First-principles data

PBE predicts that Co2CrFe3O8 [R-3m] has a cell parameter a of 5.849 Å, a cell length c of 14.69 Å, a density of 5.326 g/cc, an avg. NN distance r_NN of 1.933 Å, a shortest Fe–neighbor distance in the first coordination shell of 2.025 Å and a distance from iron to the furthest atom in its first coordination sphere of 2.054 Å.
PBEsol gives AlLa2O6Sc [R-3] (biaxially strained by -2% in the (0001) plane) a cell parameter a of 5.445 Å, a cell length c of 13.56 Å, a density of 6.377 g/cc, an avg. NN distance r_NN of 2.002 Å, a shortest La–neighbor distance in the first coordination shell of 2.376 Å and a distance from lanthanum to the furthest atom in its first coordination sphere of 2.376 Å.
PBE gives F2Sn [P41212] a cell parameter a of 5.287 Å, a cell length c of 8.584 Å, a density of 4.338 g/cc, an avg. NN distance r_NN of 2.120 Å, a shortest Sn–neighbor distance in the first coordination shell of 2.120 Å and a distance from tin to the furthest atom in its first coordination sphere of 2.367 Å. Experimentally, F2Sn (monoclinic, C2/c) has a density of 4.875 g/cm³ (single crystal, 293 K, X-ray).
PBE+U gives Sr2ScFeO5 [Ima2] a cell parameter a of 15.40 Å, a unit-cell parameter b of 5.966 Å and a cell length c of 5.776 Å. Measurements on it find a = 15.277, b = 5.896, c = 5.721 Å (295 K, powder XRD, on the paper's own axes).
PBEsol predicts that CoCu2MnO4 [I-4m2] (biaxially strained by +0.5% in the (001) plane) has a cell parameter a of 4.078 Å, a cell length c of 9.032 Å, a density of 6.741 g/cc, an avg. NN distance r_NN of 1.977 Å, a shortest Co–neighbor distance in the first coordination shell of 1.932 Å and a distance from cobalt to the furthest atom in its first coordination sphere of 2.060 Å.
PBE+D3(BJ) gives MoSe4Ti [P-6m2] a cell parameter a of 3.356 Å, a cell length c of 12.49 Å, a density of 6.269 g/cc, an avg. NN distance r_NN of 2.540 Å, a shortest Ti–neighbor distance in the first coordination shell of 2.537 Å and a distance from titanium to the furthest atom in its first coordination sphere of 2.537 Å.
PBE+D3(BJ) predicts that GaSe [P-6m2] has a cell parameter a of 3.773 Å, a cell length c of 15.85 Å, a density of 5.056 g/cc, an avg. NN distance r_NN of 2.460 Å and a shortest distance between gallium and a neighbouring atom of 2.443 Å. When it is measured, a = 3.755 Å. When GaSe (hexagonal (lamellar)) is measured, the density is 5.01 g/cm³.
PBEsol gives AlAs6Ga6Sb [Cm] (biaxially strained by +0.8% in the (001) plane) a cell parameter a of 13.59 Å, a unit-cell parameter b of 4.104 Å, a cell length c of 12.12 Å, a density of 5.019 g/cc, an avg. NN distance r_NN of 2.479 Å and a shortest Ga–neighbor distance in the first coordination shell of 2.464 Å.